DFT results

According to HSEsol, ordered Si0.5Ge0.5 (space group Cm, #8) has a calculated band gap of 1.0 eV. In the lab, Si0.5Ge0.5 (alloy, amorphous) shows an optical gap of 1.45 eV (film, hydrogenated a-Si,Ge:H, about 50 at.% Ge, glow discharge, Tauc plot). At the B3LYP level, Ruddlesden-Popper Sr2TiO4 (space group I4/mmm) (+1.5% biaxial strain in the (100) plane) shows a calculated band gap of 3.8 eV. Measurements on unstrained Sr2TiO4 (I4/mmm) find a band gap of 3.5 eV (powder, UV-Vis against BaSO4). According to PBEsol, ordered Hf0.5Ti0.5O2 (space group C2/m, #12) (+4.5% biaxial strain in the (001) plane, other dimensions held) has a calculated band gap of 3.1 eV. Measurements on Hf0.5Ti0.5O2 (orthorhombic, Pbcn) find an optical gap of 3.42 eV (nanostructure, nanocrystalline sputtered film, allowed indirect transition, optical transmission). According to PBE, Sc2GaN3 (space group I4/mmm, #139) has a calculated band gap of 0.5 eV. At the HSE06 level, HfGeTi2O8 (space group Pmm2, #25) shows a calculated band gap of 3.9 eV. At the HSE06@PBE level, Pb2HfZrO6 (space group R3m) (+1% uniaxial strain along [11-20]) shows a calculated band gap of 4.0 eV. According to HSE06, ordered Si0.5Sn0.5 (space group P63mc, #186) has a calculated band gap of 0.7 eV. According to r2SCANh, Zr2CaBaO6 (space group I-42m, #121) (on the lattice of BaCaTi2O6) has a calculated band gap of 5.6 eV. According to PBEsol, Pb2GaSbO6 (space group P4/mmm) (-1% biaxial strain in the (100) plane) has a calculated band gap of 0.7 eV. According to HSE06, Al4PAs2Sb (space group Pm, #6) has a calculated band gap of 1.4 eV. At the HSEsol level, ZrS2 (space group P-3m1) shows a calculated band gap of 1.4 eV. As measured, it has a band gap of 1.68 eV (1T). At the PBE level, Mn2Pd (space group P-3m1, #164) (remark: not the ground state) shows a calculated band gap of 0.0 eV.